Calculated properties

- RbTiOSe [Pmm2, #25]: GGA-PBE density of states within about 0.2 eV of the Fermi energy 0.449 states/eV per atom, mean Fermi velocity ⟨v_F⟩ 1.725 10⁵ m/s, spin polarization ratio near the Fermi energy 98.11 %, maximum local spin moment 0.802 Bohr magnetons
- ScSbSe2Te, two-dimensional crystal, strained +2% along both in-plane axes: HSE (remark: doubtful) valence band maximum below the vacuum level 5.19 eV
- rock-salt HfN [Fm-3m]: GGA-PBEsol mean atomic volume 11.3 Å3/atom; vs lab value: volume = 11.53 Å³/atom (diffraction)
- ε-indium(III) sulfide, (10-10) plane strained biaxially by +1%: PET-OMat-S+D3(BJ) (machine-learned potential) strain-induced change in total energy 1.451 meV atom⁻¹, half-trace of the in-plane stress tensor (compression negative) 1.049 GPa
- WNbP2Br2 [P-6m2, #187], (0001) plane strained biaxially by -0.8%: rev-vdW-DF2 density of states within about 0.2 eV of the Fermi energy 0.719 states/eV per atom, strain-induced change in total energy 1.371 meV atom⁻¹, half-trace of the in-plane stress tensor (compression negative) -1.316 GPa
- ordered W0.25Mo0.75S2 [P-6m2, #187]: GFN1-xTB (tight binding) (remark: doubtful: it relaxed to a cell whose proportions differ from the given one's by over 8%) orientationally averaged effective hole mass (harmonic average) 0.862 m_0, shear modulus (VRH average) 27.12 GPa, modulus of elasticity (Hill average) 70.04 GPa, elastic constant C11 163.1 GPa, elastic constant C12 41.59 GPa
- zinc-blende BeSe [F-43m], -1.2% uniaxial strain along [111]: PBE+D3(BJ) minimum optical phonon frequency ω_min at the Γ point (imaginary modes negative) 522.2 cm-1, average ε_∞ 6.071, polarization-averaged long-wavelength refractive index 2.464, double refraction (n_e − n_o) -0.010; vs lab value: unstrained BeSe (F-43m): electronic permittivity = 6.1
- Cd3Zn3S5Se [P3m1, #156]: MACE-MPA-0 (machine-learned potential) shear modulus (VRH average) 19.81 GPa, modulus of elasticity (Hill average) 52.93 GPa, elastic constant C11 78.91 GPa, elastic constant C12 40.85 GPa, elastic constant C13 34.70 GPa, elastic constant C33 108.2 GPa
- ordered SnS0.5Se0.5 [P4/mmm, #123]: optB88-vdW mean atomic volume 27.5 Å3/atom
- α-tin(II) pyrophosphate, (001) plane strained biaxially by -1%: GGA-PBEsol longest O bond length in the first coordination shell 1.590 Å, strain along the (001) plane normal 0.336 %
- Ti7C3N4 [I4mm, #107]: GGA-PBEsol density of states within about 0.4 eV of the Fermi energy 0.317 states/eV per atom
- Ta6AlSb [Pm-3, #200]: GGA-PBEsol mean atomic volume 17.8 Å3/atom
- SnHfSi2O8 [Cmmm, #65]: r²SCAN orientationally averaged effective hole mass (harmonic average) 1.557 m_0, shear modulus (VRH average) 140.9 GPa, modulus of elasticity (Hill average) 358.3 GPa
- PbSnTe2 [Pmma, #51], (001) plane strained biaxially by +1%: r²SCAN mean atomic volume 34.5 Å3/atom
- Ag3Zn3CdSn [Pmm2, #25], (100) plane strained biaxially by -0.8%: MACE-MPA-0 (machine-learned potential) mean atomic volume 19.2 Å3/atom
- lutetium mononitride (LuN) [Fm-3m, #225]: rev-vdW-DF2 mean atomic volume 13.2 Å3/atom; vs lab value: volume = 13.53 Å³/atom (diffraction)